In the lab, unstrained MgCu2SiS4 (orthorhombic, Pmn21) shows a band gap of 3.2 eV. We ran hybrid DFT (HSE06) on MgCu2SiS4 (space group Pmn21) (+1.5% biaxial strain in the (001) plane) and found that its calculated band-gap energy is 3.01 eV.
When monoclinic CaSr<sub>2</sub>BaSe<sub>2</sub>S<sub>2</sub> (space group P2/m, no. 10) is calculated with PET-OMat-S (machine-learned potential), the shear sound speed (polycrystalline) is 2.647 km s⁻¹ and the elastic-constant Debye temperature T<sub>D</sub> is 280.9 K.
We ran AK13 on monoclinic AuRbCsP (space group P2<sub>1</sub>/m, no. 11) and found that its orientationally averaged effective hole mass (harmonic average) is 1.822 m₀.
When cubic InAuMg<sub>2</sub> (space group Fm-3m, no. 225) is calculated with DFT-PBEsol, the E<sub>f</sub> is -0.31 eV/atom.
We ran hybrid DFT (HSE06) on cubic AlIrNb<sub>6</sub> (space group Pm-3, no. 200) (remark: without LO-TO splitting) and found that its highest-frequency Γ mode without LO–TO splitting is 309 1/cm.
We ran r2SCAN+SOC on trigonal In<sub>3</sub>Cu<sub>2</sub> (space group P-3m1, no. 164) (on the lattice of Pd2In3) and found that its DOS near E<sub>F</sub> (about ±0.2 eV) is 0.386 states/eV per atom.
We ran PET-MAD-S 1.6 (machine-learned potential) on InGaScAsS3 (space group Cm) and found that its volume is 26.2 Å3/atom.
We ran vdW-DF2 on rhombohedral LaInTe<sub>2</sub> (space group R3m, no. 160) and found that its orientationally averaged effective hole mass (harmonic average) is 0.335 m₀.
When hexagonal SnAuTi<sub>4</sub>C<sub>2</sub> (space group P-6m2, no. 187) is calculated with rVV10, the DOS near E<sub>F</sub> (about ±0.2 eV) is 0.691 states/eV per atom.
We ran WC on TiCu2Si (space group F-43m) and found that its calculated band-gap energy is 0.00 eV.
We ran MACE-MPA-0+D3(BJ) (machine-learned potential) on trigonal Ga<sub>5</sub>InP<sub>6</sub> (space group P3m1, no. 156) and found that its bulk modulus B<sub>0</sub> is 81 GPa.
When unstrained GaSe (epsilon (2H) layered polytype, P-6m2) is measured, the highest zone-centre phonon is 307.1 cm⁻¹ (294 K, Raman scattering). We ran rVV10 on delta-gallium(II) selenide (+2% uniaxial strain along [11-20], other dimensions held) (remark: without LO-TO splitting) and found that its highest-frequency Γ mode without LO–TO splitting is 283 1/cm.